rhombohedral SrMg₂ZnIn₄ in No. 166 by DFT-r2SCAN => intensity reflection coefficient at 450 nm 77 %, intensity reflection coefficient at 550 nm 78 %, intensity reflection coefficient at 633 nm 76 %, intensity reflection coefficient at 650 nm 76 %
orthorhombic CuSeCl in No. 64 by r²SCAN+rVV10 shifted to the HSE06 gap => refractive index at 589 nm for light polarized along a 0.91, b-axis refractive index at 589 nm 2.58, n (E ∥ c, λ = 589 nm) 0.37
Mn3GeI8 in R-3m by r²SCAN+U+rVV10 => absolute local spin moment on Mn including SOC 4.63 Bohr magnetons
Na3TmBr6 in C2 by r²SCAN+rVV10 (remark: 4f levels left out) => theoretical minimum direct band gap 5.11 eV
trigonal BiTiSbO₆ in No. 149 by DFT-r2SCAN => Ti–O nearest-neighbor distance 1.97 angstrom, Sb–O nearest-neighbor distance 1.98 angstrom, Bi–O nearest-neighbor distance 2.39 angstrom
cubic MgZrMn₄ in No. 216 by DFT-r2SCAN => maximum spin moment within an atomic sphere 3.38 Bohr magnetons, energy of the lowest competing magnetic order relative to the lowest altermagnetic order -51 meV per magnetic atom
monoclinic Co₂Pt in No. 12 by DFT-r2SCAN => density of states at the Fermi level with spin-orbit coupling 0.82 per eV per atom, cohesive energy with SOC 4.88 eV atom⁻¹
cubic Rh₃H₈ in No. 221 by DFT-r2SCAN => formation energy -0.02 eV atom⁻¹
orthorhombic CoGa₂TeO₈ in No. 65 by r²SCAN+U => volume per atom 10.0 A^3/atom
orthorhombic Ni₂AlO₂(BO₃) in No. 55 by r²SCAN+U => volume per atom 8.9 A^3/atom
Sc12MgAl3 in P4/mmm by DFT-r2SCAN => volume per atom 22.5 A^3/atom
La2Ag4InGa3 in P-4m2 by DFT-r2SCAN => N(EF) 0.62 per eV per atom
orthorhombic Sc₂Zn₃Al₃ in No. 38 by DFT-r2SCAN => intensity reflection coefficient at 450 nm 53 %, intensity reflection coefficient at 550 nm 60 %, intensity reflection coefficient at 633 nm 59 %, intensity reflection coefficient at 650 nm 60 %
Mn2Pd9In in P4/mmm by DFT-r2SCAN => 3d orbital population per Mn atom (occupied states) 5.4, occupied Mn 3d band centre relative to EF -2.87 eV, 4d orbital population per Pd atom (occupied states) 9.4, occupied Pd 4d band centre relative to EF -2.63 eV, 5s orbital population per In atom (occupied states) 1.1, occupied In 5s band centre relative to EF -5.93 eV
tetragonal Ti₂Al₃ in No. 83 by DFT-r2SCAN => bulk modulus B 119 GPa
Li2TiN2 in P-3m1 by DFT-r2SCAN => Li–N nearest-neighbor distance 1.96 angstrom, Ti–N nearest-neighbor distance 2.10 angstrom
chalcopyrite CuAlS₂ by DFT-r2SCAN => electronic band gap at the r2SCAN level without SOC 2.28 eV; vs expt.: band gap = 3.49 eV (300 K, optical)
orthorhombic Ba₂LaGaSe₅ in No. 36 by r²SCAN+rVV10 shifted to the HSE06 gap => theoretical absorption edge offset above Eg 0.17 eV, direct absorption edge (α = 10 μm⁻¹) 3.62 eV, absorption coefficient at 589 nm from direct transitions 2.2 per μm, ideal solar cell efficiency for a 0.5 μm thick absorber with direct absorption only 22.1 %
monoclinic Cs₂P₃Se₆ in No. 14 by r²SCAN+rVV10 => mean Bader effective charge QB of Cs 0.81 e, mean Bader effective charge QB of P 0.36 e, mean Bader effective charge QB of Se -0.45 e
rhombohedral KLi₂VCl₆ in No. 148 by r²SCAN+U+rVV10 => electric field gradient Vzz at K -1.56 ×10²¹ V/m², K-site field-gradient asymmetry parameter 0.00, magnitude of the K quadrupole coupling constant 2.27 MHz, highest K NQR frequency 1.13 MHz, electric field gradient Vzz at Li 0.013 ×10²¹ V/m², Li-site field-gradient asymmetry parameter 0.00
orthorhombic InSn₂S₃ in No. 71 by DFT-r2SCAN => 3p orbital population per S atom (occupied states) 4.6, occupied S 3p band centre relative to EF -3.87 eV
Sr2Cu(SeO3)2Cl2 in P21/c by DFT-r2SCAN => CBM effective mass 18.00 m₀
monoclinic Ca₃UNp₂N₆ in No. 12 by DFT-HSE06 => theoretical energy gap 0.27 eV
monoclinic Rb₃DySc₂Te₆ in No. 12 by r²SCAN+rVV10 => electron DOS mass mde 1.7 m₀, Nc at 300 K 5.6e+19 cm^-3, energy separation to the next conduction band 0.11 eV, hole effective mass mp* 0.48 m₀, density of states effective mass of holes 0.96 m₀, Nv at 300 K 2.3e+19 cm^-3